Simulation summary

At the r²SCAN level, Va_Te^{0} (site 5 of 6) in a sheet of Bi5SbSe3Te6 (30-atom simulation cell) (remark: doubtful) shows an ionization potential of 4.78 eV.
At the HSE06 level, MgZn3STe3 in Pm shows a hole mass (harmonic mean over directions) of 0.301 m_e.
At the PBEsol level, the (010) surface of AgIn2Te3I in Cm (t_film = 8.9 Å) shows an electron affinity of 4.26 eV.
At the LDA level, AuSe6Br2 in P-1 (remark: doubtful: the average over energy may be far from the value at the Fermi level itself, and can even change the other way) shows a density of states within about 0.4 eV of the Fermi level of 0.323 states/eV per atom.
At the OFR2 level, the (100) surface of SrIrCoSi2 in I-4m2 (8.0 Å film) (remark: doubtful: it includes the strain energy of another functional's geometry) shows a surface energy of 1.58 J/m2.
According to r²SCAN, YTi6Sn4 in R-3m has a lattice constant a of 5.766 Å, a lattice constant c of 22.82 Å, a density of 6.454 g/cm³, a mean distance to the nearest neighbour of 2.858 Å and a shortest distance between two atoms of 2.829 Å.
According to PBEsol, Rh2NiAl in Fm-3m has a density of states within about 0.4 eV of the Fermi level of 1.073 states/eV per atom, a spin polarisation near the Fermi level of -40.35 % and a largest spin moment on one atom of 0.832 μB.
According to HSE06, the (11-20) surface of LaSnSbO6 in P312 (t_film = 8.0 Å) has a calculated band gap of 3.88 eV.
At the HSE06 level, Va_Y^{0} in YScCu in P31m (27-atom simulation cell) shows a density of states within about 0.4 eV of the Fermi level of 0.625 states/eV per atom.
At the N12 level, Hf4Pt4AlInSb2 in I-4 shows an electron effective mass of 0.73 m_e.
At the PBE0-1/3 level, B-divanadium pentoxide in C2/c shows a calculated widest gap near the Fermi level of 4.338 eV and a calculated gap between filled and empty levels of 4.338 eV. As measured, V2O5 (phase not stated) has an optical gap of 2.2 eV (undoped).
According to r2SCAN+D3(BJ)-ATM, Va_Se^{0} (site 2 of 2) in La6PtSe3S2 in P-1 (36-atom supercell, elemental reference states) (remark: doubtful: it includes the strain energy of another functional's geometry) has a formation energy of 5.26 eV.
According to MVS, the (100) surface of RbSrCl2Br in P4/mbm (t_film = 7.6 Å) has an ionization potential of 7.18 eV.
At the PBEsol level, Pd8AuSn2 in Immm shows a lowest optical phonon at the zone centre (negative if imaginary) of 62.21 cm⁻¹.
According to r²SCAN, Ta5W4Pd in P4/mmm has a density of states within about 0.4 eV of the Fermi level of 0.730 states/eV per atom.
At the r²SCAN level, Pt3Ni5 in Cmmm shows a lattice constant a of 7.201 Å, a lattice constant b of 7.465 Å and a lattice constant c of 3.734 Å.
At the PBEsol level, Mn3Al3SiGe2 in Fmm2 shows a transverse speed of sound in a polycrystal of 4.557 km/s and an elastic Debye temperature of 645.7 K.
According to r2SCAN+rVV10, CaV3O8 in C2/m has a formation energy of -2.77 eV/atom.
At the BEEF-vdW level, the (11-20) surface of MgHfAs2 in R3m (t_film = 9.5 Å) shows a density of states within about 0.2 eV of the Fermi level of 0.220 states/eV per atom.
At the r2SCAN+SOC level, the (100) surface of Pt3Pd7 in C2/m (t_film = 6.9 Å) shows a work function of 4.82 eV.
According to r²SCAN, iron monoboride (FeB) in Pnma has a density of states within about 0.2 eV of the Fermi level of 0.599 states/eV per atom, a spin polarisation near the Fermi level of -32.97 % and a largest spin moment on one atom of 1.905 μB. Measurements on FeB (Pnma) find an ordered moment of 1.1 μB (for Fe, 4 K, magnetisation).
According to HSE12s, Ni_Mn in Y2MnPt3Si4 in P-4m2 (sublattice concentration 1/4) has a density of states within about 0.4 eV of the Fermi level of 0.302 states/eV per atom, a spin polarisation near the Fermi level of -2.95 %, a net spin moment of the cell of 13.38 μB and a largest spin moment on one atom of 4.261 μB.
At the r²SCAN level, the (11-20) surface of SrFeO6I in P312 (10.4 Å film) (remark: not the ground state; doubtful: two programs disagree under PBEsol) shows a magnetic moment of 0.44 μB/atom.
At the HSE12s level, Va_Zn^{0} (site 2 of 2) in NiCu7Zn4 in P-1 (24-atom simulation cell) shows a density of states within about 0.4 eV of the Fermi level of 0.244 states/eV per atom.
According to HSE06, Va_Al^{0} (14-fold site) in CaFe4Al8 in C2/m (26-atom supercell, elemental reference states) (remark: doubtful: it includes the strain energy of another functional's geometry) has a formation energy of 2.01 eV.
At the r²SCAN level, Va_Co^{0} (site 2 of 5) in Co7Ge in Pmm2 (32-atom simulation cell) shows a density of states within about 0.4 eV of the Fermi level of 0.820 states/eV per atom, a spin polarisation near the Fermi level of -63.28 %, a net spin moment of the cell of 46.48 μB and a largest spin moment on one atom of 1.980 μB.
At the MACE-MPA-0 (machine-learned potential) level, K2SeSO8 in P1 shows a bulk modulus of 17 GPa.
According to PBEsol, the (101) surface of NbRh in P4/mmm (t_film = 4.6 Å) (remark: doubtful: the cells may differ in a second way, such as a distortion that only some of them made, so their differences needn't come from the stated change) has a work function of 4.71 eV.
According to rev-vdW-DF2, H6SeSBr2 in R3m (remark: doubtful: it relaxed to a cell whose proportions differ from the given one's by over 8%) has a hole mass (harmonic mean over directions) of 0.776 m_e, a shear modulus (Hill average) of 8.41 GPa, a Young's modulus (Hill average) of 21.53 GPa, an elastic constant C11 of 39.54 GPa, an elastic constant C12 of 13.60 GPa and an elastic constant C13 of 12.57 GPa.
According to PBEsol, a neutral Ba vacancy (site 1 of 3) in Ba7Au2In2 in C2/m (33-atom cell, from the pure elements) has a formation energy of 1.59 eV.
At the PBEsol level, Cr2AgSe4 in I41/amd shows a density of states within about 0.4 eV of the Fermi level of 0.397 states/eV per atom, a spin polarisation near the Fermi level of 63.17 % and a largest spin moment on one atom of 2.799 μB.
At the HSE06 level, the (11-20) surface of Pb3Sn2STe4 in R3m (t_film = 8.9 Å) shows an electron affinity of 3.54 eV.